DFT results

| formula | symmetry | case | experiment | method | remark | result |
|---|---|---|---|---|---|---|
| rock-salt barium monotelluride | Fm-3m | - | - | DFT-LDA | - | calculated band gap 1.77 eV |
| wurtzite gallium mononitride | P63mc | -3% uniaxial strain along [0001], other dimensions held | unstrained GaN (wurtzite, P63mc): band gap 3.39 eV (298 K) | AM05 | - | calculated smallest direct gap 2.090 eV |
| VNbC | P3m1 | - | - | PET-OMAD-S (machine-learned potential) | - | lowest q = 0 optical phonon frequency ν_opt (minus sign if imaginary) 190.5 1/cm |
| sphalerite (zinc monosulfide) | - | -0.8% uniaxial strain along [111] | unstrained ZnS (cubic, F-43m): band gap 3.68 eV (298 K) | HSE | - | calculated smallest direct gap 3.457 eV |
| cubic elemental lithium (Li) | Fm-3m | - | volume 21.35 Å³/atom (diffraction) | GGA-PBEsol | - | volume 20.1 Å^3/atom |
| CrB-type calcium monosilicide | Cmcm | +1.6% biaxial strain in the (001) plane, other dimensions held | CaSi (Cmcm): highest zone-centre phonon 355.9 cm⁻¹ (film, micro-Raman at room temperature) | PET-OMAD-S (machine-learned potential) | without LO-TO splitting | highest phonon wavenumber at q = 0 (without LO–TO splitting) 374 1/cm |
| rock-salt MgS | Fm-3m | +1.5% uniaxial strain along [110] | - | r²SCAN | - | calculated smallest direct gap 4.489 eV |
| layered LiRhO2 | - | +1.6% uniaxial strain along [11-20], other dimensions held | - | GGA-PBEsol | - | lowest q = 0 optical phonon frequency ν_opt (minus sign if imaginary) 109.3 1/cm |